crystal, symmetry, system, lab value, theory, result
stishovite (SiO2), P42/mnm, "N substituting for O, under +1% of biaxial strain in the (001) plane, 12.5% N", -, DFT (PBEsol), cell parameter a 4.236 angstrom; avg. dopant–NN distance (3 neighbors) 1.813 angstrom; relative variation of the volume per atom 1.050 %
hexagonal N₂NbZr, P-6m2, -, -, DFT (PBEsol), cell parameter a 3.042 angstrom; lattice constant c 5.516 angstrom; calculated density 7.971 g/cc; average nearest-neighbor distance ⟨dNN⟩ 2.215 angstrom; min. internuclear distance 2.197 angstrom
Ga2Al3P2As3, Cm, -, -, DFT (PBE), cell parameter a 20.74 angstrom; lattice parameter b 3.994 angstrom; lattice constant c 5.637 angstrom; angle β between the conventional lattice vectors a and c 105.8 deg
orthorhombic IrNiSi₂, Pmc2₁, -, -, DFT (PBE), cell parameter a 3.319 angstrom; lattice parameter b 5.961 angstrom; lattice constant c 5.418 angstrom; calculated density 9.515 g/cc; average nearest-neighbor distance ⟨dNN⟩ 2.346 angstrom; min. internuclear distance 2.321 angstrom
monoclinic Be₅CdO₆, Cm, -, -, DFT (PBE), cell parameter a 15.50 angstrom; lattice parameter b 2.806 angstrom; lattice constant c 4.643 angstrom; calculated density 4.168 g/cc; average nearest-neighbor distance ⟨dNN⟩ 1.679 angstrom; average distance from Cd to its 4 nearest neighbors 2.132 angstrom
GaSe, -, sheet, -, DFT (PBE), cell parameter a 3.824 angstrom; thickness between the outermost atoms 4.832 angstrom
rhombohedral C₃Si, R3m, -, -, DFT (PBEsol), cell parameter a 2.818 angstrom; lattice constant c 14.03 angstrom; calculated density 3.312 g/cc; average nearest-neighbor distance ⟨dNN⟩ 1.638 angstrom; min. internuclear distance 1.530 angstrom
hexagonal ScY, P-6m2, -, -, DFT (PBEsol), cell parameter a 3.447 angstrom; lattice constant c 5.316 angstrom; calculated density 4.064 g/cc; average nearest-neighbor distance ⟨dNN⟩ 3.321 angstrom; min. internuclear distance 3.321 angstrom
rock-salt SY, -, -, "a = 5.487 Å (diffraction), density = 4.95 g/cm³ (cubic, theoretical density)", DFT (PBE), cell parameter a 5.527 angstrom; calculated density 4.758 g/cc; average nearest-neighbor distance ⟨dNN⟩ 2.764 angstrom; min. internuclear distance 2.764 angstrom
NbAs, I41md, "Ta substituting for Nb, 1 in 18", -, DFT (PBEsol), cell parameter a 3.440 angstrom; lattice constant c 11.59 angstrom; avg. dopant–NN distance (6 neighbors) 2.608 angstrom; relative variation of the volume per atom -0.022 %
tetragonal MgO₂Zn, I4₁/amd, -, -, DFT (PBE), cell parameter a 4.283 angstrom; lattice constant c 8.634 angstrom; calculated density 5.103 g/cc; average nearest-neighbor distance ⟨dNN⟩ 2.122 angstrom; min. internuclear distance 2.115 angstrom
TiMo3N4, P-6m2, "Sb substituting for Mo (site 2 of 2), 1 in 12", -, DFT (PBEsol), cell parameter a 2.845 angstrom; lattice constant c 11.38 angstrom; avg. dopant–NN distance (6 neighbors) 2.371 angstrom; relative variation of the volume per atom 2.674 %